* zinc telluride (F-43m, No. 216), (110) face, slab thickness = 19.7 Å: HSE06@PBE ionisation energy 5.65 eV [experimental value: ionisation energy 5.75 eV ((110) face)]
* Cd2SSe (P3m1, No. 156), (11-20) face, slab thickness = 4.2 Å: PBE0@PBE ionisation energy 7.01 eV